1. BiTlCl6 in P312: vdW-DF lowest optical phonon at the zone centre (negative if imaginary) 26.69 cm⁻¹
2. CdZnMg2Te4 in Pm, +1.2% biaxial strain in the (001) plane: DFT-PBEsol static dielectric constant 9.7
3. AgCuAl2 in Cm: DFT-PBEsol phonon-limited resistivity at 300 K 7.7 μΩ cm
4. Zr4N3 in Cmmm: vdW-DF2 volume 14.8 Å³ per atom
5. ZrCo2As2 in I4/mmm: MS-PBEl magnetic moment 0.28 μB per atom
6. Pd in Fm-3m: DFT-PBEsol phonon-limited resistivity at 300 K 8.2 μΩ cm; vs lab value: resistivity 10.8 μΩ cm (bulk value)
7. CsHF in C2/m: DFT-r2SCAN (remark: without LO-TO splitting) highest zone-center phonon 4234 cm⁻¹
8. In2CuPSe2 in I-4m2: DFT-r2SCAN (remark: without LO-TO splitting) highest zone-center phonon 315 cm⁻¹
9. θ-Al2O3 in C2/m: PET-OMAD-S (machine-learned potential) volume 9.4 Å³ per atom; vs lab value: volume 9.37 Å³/atom (diffraction)
10. TiNi5 in Cmmm, -3% uniaxial strain along [001], other dimensions held: DFT-r2SCAN (remark: without LO-TO splitting) highest zone-center phonon 304 cm⁻¹
11. Zr5Ru3 in P4/mmm, -2.25% uniaxial strain along [110], other dimensions held: DFT-HSE06 lowest optical phonon at the zone centre (negative if imaginary) 66.12 cm⁻¹
12. L12 Ni3Mn in Pm-3m, on the lattice of Ni3Pd: LAK density of states within about 0.2 eV of the Fermi level 0.484 states/eV per atom, spin polarisation near the Fermi level -48.47 %, largest spin moment on one atom 3.796 μB; vs lab value: unstrained Ni3Mn (Pm-3m): ordered moment 3.2 μB (for Mn, ordered alloy)
13. CaZrSn2O7 in C2: DFT-PBEsol volume 15.2 Å³ per atom
14. GeIn2Te4 in R3m: r2SCAN+rVV10 (remark: without LO-TO splitting) highest zone-center phonon 192 cm⁻¹
15. TiCs2Br5I in I4mm: PET-MAD-S 1.6 (machine-learned potential) volume 36.4 Å³ per atom
16. CuTiZr4 in P4/mmm: DFT-PBEsol formation energy -0.03 eV per atom